With PBE+D3(BJ), we obtain for trigonal CdZnSSe (P3m1) ((0001)-plane biaxial strain: +2.4%) a volume per atom of 24.5 Å3/atom. With LDA, we obtain for monoclinic ScTi4TaGa8 (C2/m) (remark: doubtful: it includes the strain energy of another functional's geometry) a formation energy from the elements of -0.46 eV/atom. With PBE, we obtain for tetragonal SrCaHf2O6 (P4/mmm) a theoretical minimum direct band gap of 3.940 eV. With PW91, we obtain for orthorhombic BiVSe4 (Cmmm) a density of states within about 0.2 eV of the Fermi energy of 0.739 states/eV per atom, a spin polarisation of the electronic states near the Fermi level of 38.60 % and a largest atomic spin magnetic moment of 0.993 Bohr magnetons. With PET-OMat-S (machine-learned potential), we obtain for tetragonal LiBeAs (P4/nmm) (uniaxially strained by +2% along [100], zero transverse strain) a frequency of the lowest Γ-point optical mode (negative values denote imaginary frequencies) of 109.8 cm⁻¹. With PBEsol+D3(BJ), we obtain for cubic Na3LiO2 (Pn-3m) a theoretical minimum direct band gap of 2.479 eV. Calculations on trigonal Ca2AsCl (P3m1) ((0001)-plane biaxial strain: -1.5%) with PET-MAD-S 1.6 (machine-learned potential) yield a volume per atom of 29.3 Å3/atom. Calculations on YGa2N3 (P-3m1) with LDA yield an electron effective mass m* of 0.30 m0. Calculations on monoclinic WSeS (Cm) ((001)-plane biaxial strain: -2%) with PET-OMAD-S+D3(BJ) (machine-learned potential) yield a volume per atom of 17.2 Å3/atom. Calculations on trigonal ScGaN2 (P3m1) with HSE06 yield a theoretical band gap Eg of 3.29 eV. With PET-OMAD-S (machine-learned potential), we obtain for Ag2Ga2SSe3 (P3m1) (remark: doubtful: it includes the strain energy of another functional's geometry) a formation energy from the elements of -0.10 eV/atom. Calculations on wurtzite ZnTe (P63mc) (-3% uniaxial strain along [0001]) with PBEsol yield a frequency of the lowest Γ-point optical mode (negative values denote imaginary frequencies) of 35.57 cm⁻¹. With PBE+U, we obtain for monoclinic SrCr3O6 (C2/m) a formation energy from the elements of -2.43 eV/atom. Calculations on trigonal TiPt4Te6Se4 (P3m1) ((0001)-plane biaxial strain: -1.2%) with PBEsol yield a theoretical band gap Eg of 0.00 eV. Calculations on LuTaO4 (Cmmm) with PBE (remark: doubtful) yield an electron effective mass m* of 0.96 m0. Experiment gives FeSi (P213) a shear modulus of 116.5 GPa (ultrasonic interferometry with synchrotron X-rays), a Young's modulus of 310 GPa, a C11 of 316.7 GPa (single crystal, 300 K), a C12 of 105.8 GPa (single crystal, 6.5 K, ultrasonic pulse-echo) and a C44 of 125.2 GPa (single crystal, 300 K). Calculations on ε-FeSi (P213) with PET-MAD-S 1.6 (machine-learned potential) yield a GH of 133.9 GPa, an aggregate Young's modulus Y (VRH) of 332.9 GPa, a C11 of 375.1 GPa, a C12 of 136.4 GPa, a C44 of 144.6 GPa and a polycrystalline Poisson's ratio ν (Hill average) of 0.243. Calculations on hexagonal Na3P with PBEsol yield a frequency of the lowest Γ-point optical mode (negative values denote imaginary frequencies) of 86.79 cm⁻¹. Calculations on Co3Ni3Cd2N2 (P-4m2) with r2SCAN (remark: doubtful: it includes the strain energy of another functional's geometry) yield a formation energy from the elements of -0.01 eV/atom. Experiment gives Cu2ZnSnSe4 (I-42m) a volume of 22.93 Å³/atom (diffraction). With WC, we obtain for stannite Cu2ZnSnSe4 a volume per atom of 23.4 Å3/atom. Calculations on orthorhombic Ge2S3Se (Imm2) with MACE-MPA-0 (machine-learned potential) yield a formation energy from the elements of -0.17 eV/atom. In experiments on unstrained MoTe2 (P63/mmc), the volume is 24.96 Å³/atom (diffraction). Calculations on hexagonal MoTe2 (under uniaxial strain of +2.4% in the [1-100] direction) with vdW-DF-cx yield a volume per atom of 25.5 Å3/atom. Calculations on monoclinic Ti2Ni2GeSi (P2_1/m) (+1% (010) biaxial strain, out-of-plane dimension fixed) with r2SCAN yield an avg. NN distance rNN of 2.421 Å, a shortest Ni–neighbor distance in the first coordination shell of 2.296 Å and a longest Ni–X distance (X = first-shell neighbor) of 3.026 Å. With PBE, we obtain for rhombohedral LaLuAl2O6 (R32) a volume per atom of 10.7 Å3/atom. With PBE+U, we obtain for Ag2CoF5 (C2/c) a formation energy from the elements of -1.75 eV/atom. With PBE, we obtain for monoclinic Sn3S2Se (C2/c) a formation energy from the elements of -0.42 eV/atom. Calculations on cubic Hf3N4 (I-43d) with r2SCAN yield a volume per atom of 15.3 Å3/atom. With PBE+D3(BJ), we obtain for trigonal Mo2Se3Te (P3m1) a frequency of the lowest Γ-point optical mode (negative values denote imaginary frequencies) of 30.39 cm⁻¹. Measurements on HfSiO4 (amorphous) find a band gap of 6.0 eV. With PW91, we obtain for hafnon (HfSiO4) a theoretical band gap Eg of 5.30 eV. Calculations on tetragonal VCo4Ge2 (P4_2/mnm) with PBE yield a volume per atom of 12.8 Å3/atom. Calculations on Fe3GaC (Pm-3m) (spins alternating (111) planes) with PBE yield a magnetic moment of 0.00 μB per atom. With PBE+D3(BJ), we obtain for tetragonal KNbCl6 (I-4m2) a crystal density of 2.424 g/cm3, an avg. NN distance rNN of 2.504 Å, an a-axis length of 6.945 Å, a c lattice constant of 9.790 Å and a minimum nearest-neighbour distance for Nb of 2.366 Å. As measured, unstrained NiFe (P4/mmm) has a volume of 11.49 Å³/atom (diffraction). Calculations on L10 NiFe ((001)-plane biaxial strain: +1%) with PBEsol yield a volume per atom of 10.9 Å3/atom.